| crystal | symmetry | case | method | remark | result | observed |
|---|---|---|---|---|---|---|
| PbMnCl2I2 | - | nanosheet, ε_biax = +2.4% in plane | revPBE | - | magnetic moment per atom 0.83 μB per atom | - |
| Cr3Si4As2 | C222 | fixed V3Si4As2 cell | DFT-LDA | - | magnetic moment per atom 0.13 μB per atom | - |
| Ba2InTaO6 | P4/mmm | - | GGA-PBE | doubtful | hole effective mass (harmonic mean over directions) 0.658 m_0 | - |
| Ga5Al3N8 | P1 | - | GGA-PBEsol | - | D_calc 5.099 g/cm3; average nearest-neighbor distance 1.909 Å; lattice constant a 6.012 Å; b-axis lattice constant 6.012 Å; unit-cell edge length c 6.307 Å | - |
| NiV2 | Fm-3m | - | GGA-PBE | - | ΔH_f 0.46 eV per atom | - |
| PbGeC2 | P-4m2 | under uniaxial strain of +2% in the [110] direction, other dimensions fixed | GGA-PBE | - | theoretical minimum direct band gap 0.251 eV | - |
| Mg4FeAlO7 | P6_3/mmc | - | PBE+U | - | ΔH_f -2.82 eV per atom | - |
| TaSe2 | P6_3/mmc | - | PBE+D3(BJ) | - | N(E) within ~0.2 eV of E_F 0.816 states/eV per atom; Drude plasma energy ħω_p averaged over directions 2.833 eV; in-plane Drude plasma frequency 3.347 eV; Drude ħω_p (c-axis component) 1.296 eV; product of resistivity and electron mean free path, averaged over directions 17.34 10⁻¹⁶ Ω m²; basal-plane resistivity scaling figure of merit (ρ_0λ) 12.39 10⁻¹⁶ Ω m² | plasma energy = 0.746 eV (along c, from the spectral weight below 2,000 cm⁻¹, by infrared reflectivity, on a single crystal), plasma energy = 0.746 eV (single crystal, along c, polarised reflectivity) |
| Y3SiN4Br | P-43m | - | GGA-PBE | - | volume 16.0 Å^3/atom | - |
| Ta2SiGe | Pmmm | - | r²SCAN | without LO-TO splitting | highest optical phonon frequency at Γ 360 cm-1 | - |
| ZrGeSi2O8 | C2/m | (001)-plane biaxial strain: +2.4%, cell clamped out of plane | GGA-PBE | - | hole effective mass (harmonic mean over directions) 1.591 m_0 | - |
| Ti2NF2Cl | Pmmm | [010] axis strained uniaxially by -1% | PET-OMAD-S (machine-learned potential) | - | volume 13.1 Å^3/atom | - |
| Pd2Si | P63/mmc | at 6 GPa | SCAN | - | N(E) within ~0.2 eV of E_F 0.411 states/eV per atom | - |
| RhCuAl2 | P4/mmm | - | PET-OMAD-S (machine-learned potential) | - | bulk modulus B 153 GPa | - |
| Al2PAs | R3m | +1.2% isotropic strain within the (0001) plane | GW (G0W0 from PBE) | - | theoretical VBM–CBM gap 2.09 eV | - |
| CSi7 | P3m1 | - | r2SCAN+rVV10 | - | theoretical VBM–CBM gap 0.00 eV | - |
| Ti5SSe5Te4 | P3m1 | - | optB86b-vdW | doubtful: it includes the strain energy of another functional's geometry | ΔH_f -1.02 eV per atom | - |
| Ga3AlN4 | Cm | - | GGA-PBEsol | - | volume 11.1 Å^3/atom | - |
| Ta2NbWSe8 | P2/m | - | r²SCAN | - | N(E) within ~0.4 eV of E_F 0.595 states/eV per atom | - |
| MoRuSiGe | Pmm2 | - | GGA-PBEsol | - | theoretical VBM–CBM gap 0.00 eV | - |
| CoCl2 | - | nanosheet, uniaxial ΔL/L_0 = +1% along the in-plane direction orthogonal to a shortest lattice vector | GGA-PBE | - | lowest optical phonon frequency at Γ (imaginary shown as negative) 148.0 cm-1 | - |
| CsH2PO4 | P2_1 | -2.4% isotropic strain within the (001) plane | r²SCAN | - | volume 14.2 Å^3/atom | unstrained CsH2PO4 (P21): volume = 14.64 Å³/atom (diffraction) |
| PbSi4CGe4 | R3m | - | PET-MAD-S 1.6 (machine-learned potential) | - | lowest optical phonon frequency at Γ (imaginary shown as negative) 27.75 cm-1 | - |
| CaCdCl4 | - | sheet, -1.5% uniaxial strain in its plane, at right angles to a shortest lattice vector | r²SCAN | - | electron affinity 3.73 eV | - |
| Li2TaNbO6 | R3 | -1.2% isotropic strain within the (0001) plane | GGA-PBE | - | hole effective mass (harmonic mean over directions) 1.832 m_0; E_strain 3.642 meV atom⁻¹; average in-plane stress (tensile positive) -3.872 GPa | - |
| Co3PO4F3 | R3 | - | vdW-DF-cx | - | ΔH_f -1.44 eV per atom | - |
| TiNbSe2Te2 | Pm | - | MACE-MPA-0 (machine-learned potential) | without LO-TO splitting | highest optical phonon frequency at Γ 272 cm-1 | - |
| CaNb2O6 | P4_2/mnm | -3.6% isotropic strain within the (001) plane | GGA-PBE | - | theoretical minimum direct band gap 2.499 eV | - |
| HfPtS2Te2 | - | nanosheet | GGA-PBE | doubtful | E_vac − E_F 4.46 eV | - |
| TaSnS2Se2 | - | nanosheet, ε_biax = +0.8% in plane | SevenNet-l3i5 (machine-learned potential) | - | E_strain 0.839 meV atom⁻¹; average in-plane stress (tensile positive) 0.414 N/m | - |
| InGaNSb | R3m | - | GGA-PBEsol | - | N(E) within ~0.2 eV of E_F 0.214 states/eV per atom | - |
| Ga3AlP4 | Cm | +3% isotropic strain within the (001) plane | GGA-PBE | - | lattice constant a 14.89 Å; b-axis lattice constant 4.003 Å; unit-cell edge length c 6.685 Å; D_calc 3.439 g/cm3; average nearest-neighbor distance 2.399 Å; shortest bond length from P to its first coordination sphere 2.378 Å | - |